Simulation summary

- Ba₂La₂MnO₆ [#139]: PBEsol (remark: doubtful) DOS spin polarization near EF -34.22 %
- Ni2AsSb [P-6m2]: PBE electronic DOS in a window of about ±0.2 eV centered on the Fermi energy 0.558 states/eV per atom, average electron speed at the Fermi level 5.670 10⁵ m/s, arithmetic mean of the Voigt and Reuss shear moduli 40.54 GPa, VRH Young's modulus 109.5 GPa, C11 174.2 GPa, C12 101.2 GPa
- PbZnS₂ [#140]: PBE volume 21 Å³/atom
- ordered SnS₀.₅Se₁.₅ [#164], (0001) biaxial strain, ε = +0.5%: GLLB-SC reciprocal of the direction-averaged inverse hole effective mass 0.648 mₑ
- HgMgSeTe [P4/mmm]: PBE electronic DOS in a window of about ±0.2 eV centered on the Fermi energy 0.264 states/eV per atom, average electron speed at the Fermi level 7.541 10⁵ m/s
- SiGe5Sb8 [Pm]: r²SCAN average of the 3 shortest interatomic distances from the Sb site 2.703 angstrom
- Li₃In [#225]: r²SCAN electronic DOS in a window of about ±0.2 eV centered on the Fermi energy 0.381 states/eV per atom, average electron speed at the Fermi level 8.927 10⁵ m/s
- ordered WS₁.₂₅Te₀.₇₅ [#6], under an applied pressure of 3 GPa: PBE+D3(BJ) cell parameter a 5.601 angstrom, lattice parameter b 3.244 angstrom, lattice parameter c 12.52 angstrom, mass per unit volume 9.333 g/cm³, mean nearest-neighbour distance 2.479 angstrom, distance from tungsten to the closest atom in its first coordination shell 2.385 angstrom
- Ti₃C₂ MXene [#194]: LDA (VWN) (remark: doubtful) electronic DOS in a window of about ±0.2 eV centered on the Fermi energy 0.290 states/eV per atom
- GeSiN₂O [#4], (100) biaxial strain, ε = +1%: LDA E(ε) − E(0) 1.743 meV/atom, half-trace of the in-plane stress tensor (compression negative) 2.304 GPa
- TaVN₂ [#174], uniaxially strained by +1.5% along [0001]: PBE E(ε) − E(0) 3.938 meV/atom, uniaxial normal stress (compression negative) 8.309 GPa
- NiPd [#187], lattice parameters set to NiCu values: PBEsol intraband plasma energy for polarisation parallel to the c axis 7.008 eV, directionally averaged resistivity–mean free path product 4.308 10⁻¹⁶ Ω m², basal-plane ρλ 4.315 10⁻¹⁶ Ω m², ρλ along the c-axis 4.295 10⁻¹⁶ Ω m²
- RuVO4 [P21/c], +1% biaxial strain in the (001) plane: PBEsol volume 9 Å³/atom
- Bi3Se2S [P-3m1]: PBEsol volume 26 Å³/atom
- ordered W₀.₄Mo₀.₆ [#69]: PET-OMAD-S (machine-learned potential) volume 15 Å³/atom
- Cd₄SnSe₅ [#139], lattice parameters set to Pb₄SnSe₅ values: PBEsol theoretical Eg 0.0 eV
- CuSnO₂ [#99]: LDA volume 15 Å³/atom
- rock-salt PbTe [Fm-3m]: r2SCAN+rVV10 volume 34 Å³/atom [expt.: volume 33.36 Å³/atom (120 K, diffraction)]
- ordered Ge₀.₅Sn₀.₅S [#99]: LDA (remark: without LO-TO splitting) highest Γ-point phonon frequency 215 cm^-1
- rock-salt PbSe: PBEsol mass per unit volume 8.387 g/cm³, mean nearest-neighbour distance 3.048 angstrom, cell parameter a 6.097 angstrom, average of the 6 shortest interatomic distances from the Pb site 3.048 angstrom [expt.: density 8.15 g/cm³ (300 K), a = 6.147 Å (300 K)]
- ordered ZnS₀.₆₂₅Se₀.₃₇₅ [#156], (0001) biaxial strain, ε = +3%: PET-OMat-S+D3(BJ) (machine-learned potential) E(ε) − E(0) 15.77 meV/atom, half-trace of the in-plane stress tensor (compression negative) 3.889 GPa
- NbHf₂C₂N [#156]: revPBE volume 12 Å³/atom
- Cu₂InScO₄ [#164]: PBEsol electron effective mass 0.49 mₑ
- AlB₂As₃ [#187]: PBE+D3(BJ) volume 18 Å³/atom